DFT results

tetragonal La2BiAs (lanthanum bismuth arsenide) in P4/mmm, under an applied pressure of 0.5 GPa by r²SCAN -> cell parameter a 4.540 Å, c lattice constant 6.426 Å, ρ 7.041 g/cm3, mean distance to the closest neighbouring atom 3.211 Å, shortest As nearest-neighbour distance 3.211 Å, longest center-to-vertex distance in the As coordination polyhedron 3.213 Å
monoclinic intermetallic Zn8AlGa in C2/m, biaxial ε∥ = -0.5%, (001) plane by HISS -> V/N 15.2 Å³ per atom
orthorhombic TiBr2Cl in Amm2, same cell size and shape as ZrBr2Cl by GGA-PBEsol -> calculated lowest direct band-gap energy E_dir 0.270 eV
tetragonal intermetallic FeCo2Ni in I4/mmm by GGA-PBEsol -> DOS within ~0.2 eV of EF 0.977 states/eV per atom, ⟨vF⟩ 3.097 10⁵ m/s, spin polarisation in the vicinity of the Fermi level -64.45 %, maximum local spin moment 2.506 Bohr magnetons, magnetocrystalline anisotropy K per atom (K > 0 for an easy axis) 0.005 meV atom⁻¹, MCA energy density (+ easy axis, − easy plane) 0.069 MJ/m³
monoclinic C10H8N6 in P21/c, +1.12% shear, axes [100] and [010] by PET-MAD-S 1.6+D3(BJ) (machine-learned potential) -> energy relative to the unstrained structure 0.028 meV atom⁻¹, shear stress τ 0.086 GPa
monoclinic Ni3Pt5Si4 (nickel platinum silicide) in C2 by GGA-PBEsol -> minimum optical phonon frequency ω_min at the Γ point (imaginary modes negative) 87.06 1/cm
tetragonal Ta2NbGe2 (tantalum niobium germanide) in P4/mbm by HSE -> E_form -0.44 eV per atom
C5H14ClN3 in P21/c, at 2 GPa by r2SCAN+D3(BJ) -> V/N 7.6 Å³ per atom [observed: C5H14ClN3 (P21/c) at ambient pressure: volume = 8.91 Å³/atom (120 K, diffraction)]
tetragonal intermetallic Hf2Rh in I4/mmm by BEEF-vdW -> DOS within ~0.2 eV of EF 0.755 states/eV per atom, ⟨vF⟩ 3.613 10⁵ m/s
orthorhombic PbSnS2 (lead tin sulfide) in Amm2 by rVV10 -> E_form -0.63 eV per atom
hexagonal intermetallic BaRh3Zn2 in P6/mmm, biaxial ε∥ = -2.4%, (0001) plane by r2SCAN+SOC -> V/N 17.5 Å³ per atom
Pb2CoNbO6 in Fm-3m by HSE (remark: doubtful: it includes the strain energy of another functional's geometry) -> E_form -1.73 eV per atom
monoclinic Ca4SnGeSe6 in C2/m by DFT-LDA -> V/N 24.4 Å³ per atom
monoclinic intermetallic Ni4AgPdSn8 in C2/m by r2SCAN+rVV10 -> V/N 19.2 Å³ per atom
monoclinic C8H6Se2 in P21/c by DFT-LDA -> calculated lowest direct band-gap energy E_dir 2.423 eV
monoclinic SrCaN4 (strontium calcium nitride) in C2, under an applied pressure of 8 GPa by HSE -> DOS within ~0.2 eV of EF 0.363 states/eV per atom
hexagonal W2MoSe6 (tungsten molybdenum selenide) in P-6m2, under an applied pressure of 1.5 GPa by mTASK -> electron band mass 0.73 m_e
rhombohedral Ir4P4Se3S in R3 by r²SCAN -> electron band mass 0.63 m_e
tetragonal intermetallic SrMgAg5 in I-4m2 by GGA-PBEsol -> incompressibility 72 GPa
ilmenite-type ZnTiO3 in R-3 by mBJ -> calculated lowest direct band-gap energy E_dir 4.061 eV [observed: band gap = 3.1 eV]
monoclinic Al3Se2S in C2/m, ordered, space group C2/m by GGA-PBEsol -> E_form -0.48 eV per atom
orthorhombic intermetallic NiAgCu6 in Pmm2, (010) in-plane biaxial strain of +2%, no out-of-plane cell relaxation by PBEsol+DMFT -> largest persistent d-electron local moment in the paramagnet 0.214 Bohr magnetons, largest unscreened (instantaneous) d-shell local moment 0.988 Bohr magnetons, mass enhancement m*/m 1.361
trigonal SrTlO6Cl in P312 by MS2 -> electron band mass 0.43 m_e
Pb2HgS3 in I4/mmm by GGA-PBEsol -> E_form -0.38 eV per atom
trigonal C6H16ClN in P31c, under an applied pressure of 2 GPa by CHGNet 0.3.0+D3(BJ) (machine-learned potential) (remark: without LO-TO splitting) -> highest Γ-point phonon frequency 2990 1/cm
InGa3Al4N8 in P3m1, at 12 GPa by GGA-PBEsol -> V/N 10.8 Å³ per atom
monoclinic intermetallic Fe3CoPt4 in C2/m by GGA-PBEsol -> DOS within ~0.2 eV of EF 0.716 states/eV per atom, spin polarisation in the vicinity of the Fermi level -42.24 %, maximum local spin moment 2.906 Bohr magnetons
tetragonal intermetallic Mg2Pt9Ir in P4/mmm by vdW-DF2 -> DOS within ~0.4 eV of EF 0.978 states/eV per atom
tetragonal Al2GaN2As in I4mm by DFT-LDA (remark: doubtful: it includes the strain energy of another functional's geometry) -> E_form -0.42 eV per atom
orthorhombic Y2FeC (yttrium iron carbide) in Immm, biaxial ε∥ = +1%, (001) plane by GGA-PBEsol -> cell parameter a 3.534 Å, b-axis length 3.668 Å, c lattice constant 12.49 Å, ρ 5.038 g/cm3, mean distance to the closest neighbouring atom 2.121 Å, shortest Fe nearest-neighbour distance 1.834 Å
monoclinic CrV3P4 (chromium vanadium phosphide) in Pm, same cell size and shape as CrMn3P4 by HISS -> calculated band gap 0.00 eV
orthorhombic intermetallic Ta3W3Mo2 in Cmm2 by EAM (force field) -> incompressibility 251 GPa